First-principles data

| Crystal | Space group | System | lab value | Theory | Remark | Result |
|---|---|---|---|---|---|---|
| Zn16Sn15TeO48 | R3 | - | - | r²SCANh | - | calculated band gap 1.67 eV |
| CoGaAl2 | P4_2/mnm | (111) slab | - | r2SCAN | on the CoAl2 side of (111), next to Co | barrier to splitting adsorbed H2 in r2SCAN 0.02 eV; transition-state energy for splitting H2 in r2SCAN -0.68 eV; energy of H2's fragments side by side in r2SCAN -0.84 eV |
| half-Heusler ScPtSn | - | - | - | r2SCAN | - | shear modulus 41 GPa; Young's modulus 111 GPa |
| BeAl6As4Se4 | F-43m | Be on Al's site | - | the study of a defect (r²SCAN+rVV10, against HSE06's band edges) | - | defect's formation energy in mid-gap, under the growth that favours it 0.59 eV |
| GaAlTe2 | P-6m2 | - | - | optB86b-vdW | - | calculated band gap 0.44 eV |
| NaNbO3 | Fd-3m | - | NaNbO3 (Pbcm): smallest direct gap = 4.45 eV (295 K, spectroscopic ellipsometry) | r2SCAN | - | calculated least direct gap 3.49 eV |
| PbCdTeO6 | P312 | - | - | HSE06 | - | calculated least direct gap 2.59 eV; calculated band gap with spin-orbit coupling 2.18 eV |
| SbP8 | C2/m | - | - | r²SCAN+rVV10 | - | net moment 0.00 μB/atom |
| Au3GaAl8 | R3m | interstitial H | - | r2SCAN | - | binding energy of one added H atom -0.71 eV; volume that one added H atom takes up 5.1 Å³; change of the cell's net moment with one H atom added 0.00 μB |
| NaCuHgHfO4 | P2/m | Ni substitutional on Cu | - | the study of a defect (r²SCAN, against HSE06's band edges) | - | defect's formation energy in mid-gap, under the growth that favours it 1.33 eV |
| K8Sr8BiV7O32 | P1 | - | - | HSE06 | - | calculated band gap 3.80 eV |
| CsSc2ZrTe2 | P4/mmm | - | - | r2SCAN | - | calculated band gap 0.15 eV |